DFT results

formula; space group; system; method; remark; result; lab value
WZrTi₂Si₈; Amm2, no. 38; -; r2SCAN+SOC; doubtful: it includes the strain energy of another functional's geometry; formation energy -0.4 eV per atom; -
NaI; Fm-3m; at 0.5 GPa; PBE+D3(BJ); -; volume 32 Å³ per atom; NaI (Fm-3m) at ambient pressure: volume = 33.90 Å³/atom (diffraction)